Calculated properties

Formula & Space group & System & Method & Remark & Result & lab value \\
\hline
Heusler ScNi$_{2}$Ga(110) surface & - & t$_{film}$ = 6.3 Å & PBEsol & - & surface energy 1.58 J/m² & - \\
As1 Ga3 N1 Sb1(010) surface & Imm2, No. 44 & t$_{film}$ = 7.8 Å & MACE-MPA-0 (machine-learned potential) & - & surface energy 0.27 J/m² & - \\
Fe3Pt4Ni2 & C2/m & (100) surface, 15.7 Å film & HSE06 & doubtful: the result may have an error that comes from the set-up or the analysis & largest spin moment on one atom 3.650 μB & - \\
Ag3 Co1 Ni4 & Cmmm, No. 65 & - & PET-OMat-S (machine-learned potential) & - & bulk modulus 143 GPa & - \\
H1 La2 Li1 O3(010) surface & Immm, No. 71 & t$_{film}$ = 3.7 Å & HSE06 & - & electron affinity 0.98 eV & - \\
Mg1 O3 Zn2(010) surface & Cc, No. 9 & t$_{film}$ = 4.8 Å & HSE06 & - & calculated smallest direct gap 3.434 eV & Mg1 O3 Zn2 (alloy, P63mc): band gap = 3.99 eV (film, optical transmission) \\
Ni1 Pt1 Si8 Ti6 & Pm, No. 6 & neutral point defect Pt$_\text{Si}$ (site 4 of 8), pure-element reservoirs, 32-atom supercell & PBEsol & - & defect formation energy -0.58 eV & - \\
chromium gallium carbide (Cr$_{2}$GaC) & R-3m, No. 166 & (11-20) surface plane, t$_{film}$ = 8.5 Å & HSE06 & doubtful: it includes the strain energy of another functional's geometry & surface energy 1.68 J/m² & - \\
Se2 Y3(10-11) surface & R-3c, No. 167 & t$_{film}$ = 8.5 Å & r2SCAN & - & density of states within about 0.2 eV of the Fermi level 0.806 states/eV per atom & - \\
Ag2 Ba1 Fe1 O8 V2 & P-3m1, No. 164 & - & r2SCAN & - & net moment 0.29 μB per atom & - \\
Ba1 Co2 Ge2(100) surface & I4/mmm, No. 139 & t$_{film}$ = 4.0 Å & HSE06 & doubtful & spin polarisation near the Fermi level 50.55 % & - \\
Hf2Bi3Sb3 & Cm & - & HISS & - & density of states within about 0.4 eV of the Fermi level 0.375 states/eV per atom; energy of mixing from HfBi3 and HfSb3 in the Cmcm structure 11.81 meV/atom & - \\
Ir1 La6 O12 & R-3, No. 148 & - & r²SCAN+D3(BJ)-ATM & - & largest spin moment on one atom 1.397 μB & - \\
Al1 Cu1 Pd1 Zn1 & - & (110) slab, around 11 angstroms thick, outermost aluminum swapped out for tin & r2SCAN & - & work function 4.52 eV & - \\
Al1 Ga2 N1 P2 & Cm, No. 8 & neutral point defect P$_\text{i}$, pure-element reservoirs, 36-atom supercell & PBEsol & doubtful: a reported test of magnetic order or of stability may not show what is said of it & defect formation energy -1.82 eV & - \\
Cu1 Se3 Sr1 Y1 & Cmcm, No. 63 & point defect Zn$_\text{Cu}$, on 1 of 6 sublattice sites & r2SCAN & - & calculated widest gap near the Fermi level 1.435 eV; calculated gap between filled and empty levels 0.000 eV & - \\
D022 NbAl3 & I4/mmm & Cu substituting for Al (site 2 of 2), 1 in 27 & PBEsol & - & density of states within about 0.4 eV of the Fermi level 0.261 states/eV per atom & - \\
Ag1 As1 O4 Zn1(100) surface & I-4, No. 82 & t$_{film}$ = 7.5 Å & r²SCAN+rVV10 & - & calculated smallest direct gap 1.612 eV & - \\
Mo3 Pt1 S3 Se1 Te4 & R3m, No. 160 & - & PBEsol & - & energy of formation -0.47 eV per atom & - \\
C2 Ca1 Ru2 & I4/mmm, No. 139 & - & r2SCAN & - & density of states within about 0.4 eV of the Fermi level 0.375 states/eV per atom & - \\
Ca6 S1 Se3 Te2 & C2/m, No. 12 & - & PBEsol & - & energy of formation -1.91 eV per atom & - \\
Bi1 I1 Mg1 Sr1 & R-3m, No. 166 & - & LDA & - & hole mass (harmonic mean over directions) 0.282 m_e & - \\
Ru1 Ti4 & P-1, No. 2 & - & PET-MAD-S 1.6 (machine-learned potential) & - & volume 16.3 Å³ per atom & - \\
As2 In6 N3 P1(10-10) surface & P31m, No. 157 & t$_{film}$ = 5.8 Å & PBEsol & - & surface energy 0.50 J/m² & - \\